With r²SCAN+D3, we obtain for gamma-CuI [F-43m] (remark: without LO-TO splitting) a highest Γ-point phonon frequency of 138 cm-1. Experimentally, it has a highest zone-centre phonon of 133.3 cm⁻¹ (zinc blende (gamma), single crystal, 10 K, first-order Raman scattering).